When the lanthanum iron silicide La2Fe5Si4 in Fmmm, No. 69 is calculated with DFT (r2SCAN), the magnetic moment is 0.21 μB/atom.

We ran DFT (r2SCAN) on Mn2FeSi in F-43m and found that its magnetic moment is 0.50 μB/atom.

We ran DFT (r2SCAN) on GdMg intermetallic in P4/mmm, No. 123 and found that its magnetic moment is 0.00 μB/atom. Measurements on GdMg (Pm-3m) find a net moment of 2.5 μB/atom (roughly, the net moment of a canted state, at a low temperature, by magnetisation measurements).

When MnRhAsO6 in P-31c, No. 163 is calculated with r2SCAN+U, the magnetic moment is 0.33 μB/atom.

We ran DFT (r2SCAN) on Mn2RhIr6 intermetallic in C2/m, No. 12 and found that its magnetic moment is 0.00 μB/atom.

We ran DFT (r2SCAN) on Mn3CrSe6 in R3 and found that its magnetic moment is 1.50 μB/atom.

When the yttrium iron bromide Y7FeBr12 in P-1, No. 2 is calculated with r2SCAN+rVV10, the magnetic moment is 0.05 μB/atom.

We ran DFT (r2SCAN) on the vanadium manganese aluminum boride VMnAlB2 in Amm2, No. 38 and found that its magnetic moment is 0.00 μB/atom.